Within DFT (PBEsol), SbNbAs₂I₂ [Imm2, orthorhombic] (remark: doubtful: the average over energy may be far from the value at the Fermi level itself, and can even change the other way) is found to have a density of states within about 0.4 eV of the Fermi energy of 0.347 states/eV per atom.

3C-silicon carbide [F4̄3m, cubic] ([001] axis strained uniaxially by -1.5%) was studied in DFT (PBE) (remark: without LO-TO splitting), where its highest-frequency Γ mode without LO–TO splitting equals 782 cm-1. Measurements on unstrained SiC (3C (zinc blende), F-43m) find a highest zone-centre phonon of 797.5 cm⁻¹ (292 K, FTIR reflectance).

Within SCAN, In2O3 [Pbcn] (+1% biaxial strain in the (001) plane) is found to have an electron effective mass m* of 0.16 m_e. When unstrained In2O3 (cubic, Ia-3) is measured, the electron mass is 0.3 m_e.

In₃P₂Sb [P3m1, trigonal] (-2% isotropic strain within the (0001) plane) was studied in DFT-LDA, where its cell volume per atom equals 27.1 Å³/atom.

Within DFT (PBEsol), ordered W₀.₇₅Mo₀.₂₅O₃ [I4mm, tetragonal] (pressure: 12 GPa) is found to have a lattice parameter along the a axis of 7.409 angstrom, a unit-cell edge length c of 7.660 angstrom, a volumetric mass density of 6.630 g/cc, an average nearest-neighbor distance of 1.810 angstrom, a shortest Mo–neighbor distance in the first coordination shell of 1.730 angstrom and a distance from molybdenum to the furthest atom in its first coordination sphere of 1.863 angstrom.

Within Stillinger-Weber (force field), ordered Cd₀.₅Zn₀.₅S [P4̄m2, tetragonal] (lattice parameters set to CdZnSe₂ values) is found to have a K_0 of 52 GPa.

Within PET-OMAD-S+D3(BJ) (machine-learned potential), Sn₃SSe₅ [R3, rhombohedral] (-0.75% isotropic strain within the (0001) plane) is found to have a cell volume per atom of 23.0 Å³/atom.

Within hybrid DFT (HSE06), cubic potassium tantalate (-1.2% isotropic strain within the (001) plane) is found to have a calculated smallest valence-to-conduction band gap at the same k-point of 3.679 eV. In the lab, unstrained KTaO3 (Pm-3m) shows a smallest direct gap of 4.15 eV (295 K, spectroscopic ellipsometry).

WSnS4 [I-4] was studied in DFT (PBE), where its cell volume per atom equals 33.3 Å³/atom.

TiRu₂Al [Fm3̄m, cubic] (lattice parameters set to TiNi₂Al values) was studied in MACE-MPA-0 (machine-learned potential), where its speed of sound (longitudinal, polycrystalline) equals 7.809 km/s, its S-wave velocity of the polycrystalline material equals 4.045 km/s and its elastic Debye temperature θ_D equals 577.7 K.

Within DFT (PBEsol), ordered Rb₀.₅Li₀.₅TaO₃ [Fm3̄m, cubic] (pressure: 2.5 GPa) is found to have a cell volume per atom of 12.5 Å³/atom.

Within RPBE+U, spinel cobalt rhodite (pressure: 2 GPa) is found to have a largest on-site spin moment of 2.736 μ_B. In the lab, CoRh2O4 (Fd-3m) shows an ordered moment of 3.11 μB (for Co, at 4 K, by neutron diffraction, on a powder).

BeZnS2 [R3m] (+1% biaxial strain in the (0001) plane) was studied in DFT (PBEsol), where its cell volume per atom equals 16.9 Å³/atom.

Within DFT (PBEsol), TaNb₂N₃ [Amm2, orthorhombic] ([100] axis strained uniaxially by -0.75%) is found to have a density of states within about 0.2 eV of the Fermi energy of 0.095 states/eV per atom, a total energy per atom referenced to zero strain of 1.555 meV per atom and a uniaxial stress (+ tensile, − compressive) of -5.882 GPa.

Within DFT (PBEsol), Ge4S3Te [R-3m] is found to have a cell volume per atom of 20.6 Å³/atom.

ordered Ba₀.₅Ca₀.₅MnO₃ [P4/mmm, tetragonal] (+1.5% isotropic strain within the (001) plane) was studied in PW91 (remark: not the ground state), where its largest on-site spin moment equals 2.643 μ_B.

FePtNi₂ [Pmma, orthorhombic] (+3% isotropic strain within the (100) plane) was studied in DFT (PBEsol), where its lattice parameter along the a axis equals 5.135 angstrom, its lattice parameter b equals 3.649 angstrom, its unit-cell edge length c equals 5.316 angstrom, its volumetric mass density equals 12.28 g/cc, its average nearest-neighbor distance equals 2.507 angstrom and its shortest Pt–neighbor distance in the first coordination shell equals 2.568 angstrom.

Within DFT (PBEsol), InGaPSb [P3m1] is found to have a volumetric mass density of 5.204 g/cc, an average nearest-neighbor distance of 2.548 angstrom, a lattice parameter along the a axis of 4.195 angstrom, a unit-cell edge length c of 7.061 angstrom and a mean P-site bond distance (CN = 4) of 2.510 angstrom.

SrScIr₄ [F4̄3m, cubic] was studied in DFT (PBEsol), where its cell volume per atom equals 17.5 Å³/atom.

titanium monosilicide (TiSi) [Cmmm, orthorhombic] ([001] axis strained uniaxially by -1%) was studied in DFT (PBEsol), where its cell volume per atom equals 14.1 Å³/atom.

Within SevenNet-0 (machine-learned potential), ZrGe₂SiO₈ [C2, monoclinic] (C2 chemical order, 50% hetero-pairs) is found to have an enthalpy of formation of -2.30 eV per atom.

rhombohedral bismuth ferrite ((0001) plane strained biaxially by -2.25%, remaining dimensions unchanged) was studied in DFT (PBE), where its net spin moment equals 0.00 μ_B/atom. As measured, BiFeO3 (perovskite) has a saturation moment per atom of 0.01 μB (in a saturating field, 5 K, weak ferromagnetism of canted antiferromagnet, epitaxial film, SQUID magnetometry).

AgNi₂Al [P3m1, trigonal] ((101̄0) plane strained biaxially by -3.6%, remaining dimensions unchanged) was studied in DFT (PBE), where its density of states within about 0.2 eV of the Fermi energy equals 0.869 states/eV per atom, its Fermi-surface average of v_F equals 2.714 10⁵ m/s, its spin polarization near the Fermi level equals -19.66 %, its largest on-site spin moment equals 0.171 μ_B, its total energy per atom referenced to zero strain equals 37.33 meV per atom and its average of the two in-plane principal stresses (tension taken as positive) equals -13.31 GPa.

Within DFT-LDA, zinc-blende GaSb [F-43m] (+3% uniaxial strain along [111], other dimensions held) (remark: without LO-TO splitting) is found to have a highest-frequency Γ mode without LO–TO splitting of 223 cm-1. Experiment gives GaSb (F-43m) a highest zone-centre phonon of 226 cm⁻¹ (by Raman scattering, on a bulk sample).